DFT results

At the r2SCAN+rVV10 level, RaIBr (P-62m, no. 189) shows a calculated band gap of 4.04 eV. At the r2SCAN level, Fe2Ni3Pd3 (R-3m, no. 166) shows a largest atomic moment of 3.40 μB, a magnetisation of 1.12 T, a size of the spin polarisation at Fermi level of 54 % and a lead of parallel spins over the best other order of 84.1 meV per magnetic atom. According to r2SCAN, Hf2N2S (P-3m1) has a shear modulus of 88.1 GPa and a Young's modulus of 227 GPa. According to r2SCAN, KScIr2O6 (C2/m) has a net moment of 0.00 μB per atom. According to r2SCAN, LaRhTl5 (P4/mmm, no. 123) has a density of 11.54 g/cm³, an energy above competing phases of -6 meV/atom, a cohesive energy of 3.12 eV/atom and a states at Fermi level of 0.37 per eV per atom. At the r2SCAN+U level, Cr4O11 (C2/m, no. 12) shows a largest atomic moment of 0.70 μB, a magnetisation of 0.00 T and a lead of parallel spins over the best other order of -73 meV per magnetic atom. At the r2SCAN level, SrBeNBr (Cmce) shows a shear modulus of 28 GPa and a Young's modulus of 68 GPa. At the r2SCAN level, Tl3TaS4 (R3c, no. 161) shows a density of 5.98 g/cm³, an energy above competing phases of 6 meV/atom and a cohesive energy of 4.06 eV/atom. According to r2SCAN+rVV10, NaWOF2 (Pna21, no. 33) has a largest atomic moment of 1.03 μB, a magnetisation of 0.00 T and a lead of parallel spins over the best other order of -366 meV per magnetic atom. In experiments on Te2Br (Pnma), the density is 5.8 g/cm³ (single crystal, X-ray density, X-ray diffraction). At the rev-vdW-DF2 level, ditellurium bromide (P-1, no. 2) shows a density of 5.31 g/cm³ and an energy above competing phases of 117 meV/atom. As measured, Co3O4 (Fd-3m) has a formation enthalpy of -892 kJ/mol (298 K, thermochemical tables). According to r2SCAN, Co3O4 (Cmmm) has an energy of formation of -1.31 eV per atom. Experimentally, CaFeSi2O6 (C2/c) has a formation enthalpy of -2843.4 kJ/mol (hedenbergite, 298.15 K). According to r2SCAN+U, CaFeSi2O6 (C2/c) has an energy of formation of -2.93 eV per atom. At the r2SCAN+rVV10 level, La2O2Cl (P4/nmm, no. 129) shows a states at Fermi level of 0.232 per eV per atom. At the r2SCAN+D4 level, As2I4·H2O (P1, no. 1) shows a calculated band gap of 2.06 eV. According to r2SCAN, Hf2BI (P63/mmc, no. 194) has a volume of 19.4 Å³ per atom. At the r2SCAN level, LaCo2Ge2 (I4/mmm) shows a bulk modulus of 104 GPa. According to HSE06, Co4S15 (Pm, no. 6) has a calculated least direct gap of 1.42 eV. At the PBE level, Ca2CuSi3 (Fmmm) shows a density of 3.09 g/cm³, an energy above competing phases of -62 meV/atom, a cohesive energy of 4.01 eV/atom and a states at Fermi level of 0.16 per eV per atom. At the the Hubbard-I limit (on PBEsol, with multiplets scaled to measurement) level, EuGaAlS4 (Ama2, no. 40) shows a f ion's valence in the Hubbard-I limit of 2. According to r2SCAN, HfNF (P4/nmm, no. 129) has an energy of formation of -2.70 eV per atom. According to r2SCAN, Sr2PdWO6 (P21/c, no. 14) has a volume of 13.2 Å³ per atom. At the r2SCAN level, YZnPO (R-3m) shows a density of 5.09 g/cm³, an energy above competing phases of -39 meV/atom and a cohesive energy of 5.04 eV/atom. According to PBE, Ni3ZnAl2 (P-3m1, no. 164) has a bulk modulus of 155 GPa. At the r2SCAN level, Cs3Tl2Cd2F13 (I4/mmm, no. 139) shows an energy of formation of -2.45 eV per atom. At the PBE level, Zr2Bi (I4/mmm, no. 139) shows a density of 9.01 g/cm³, an energy above competing phases of -10 meV/atom, a cohesive energy of 5.31 eV/atom and a states at Fermi level of 0.87 per eV per atom. According to PBEsol, TiVCo2 (P3m1, no. 156) has an energy of formation of -0.32 eV per atom. According to DD-r2SCANH with spin-orbit coupling, K2SrHfO4 (P2/c, no. 13) has a calculated band gap of 6.92 eV. At the r2SCAN level, CuS (F-43m) shows a net moment of 0.00 μB per atom. According to rev-vdW-DF2, LiBaN (R-3m, no. 166) has a density of 4.23 g/cm³ and a states at Fermi level of 0.252 per eV per atom. At the PBE level, HfBe (Pm-3m) shows a volume of 15.2 Å³ per atom. Measurements on Li2SiO3 (Cmc21) find a density of 2.52 g/cm³. At the r2SCAN level, lithium metasilicate (Aem2, no. 39) shows a density of 2.48 g/cm³, an energy above competing phases of 21 meV/atom and a cohesive energy of 5.44 eV/atom. In experiments on Tl2Mn2O7 (Fd-3m), the saturation moment per atom is 0.498 μB (pyrochlore). At the r2SCAN+U level, Tl2Mn2O7 (Fd-3m) shows a net moment of 0.55 μB per atom.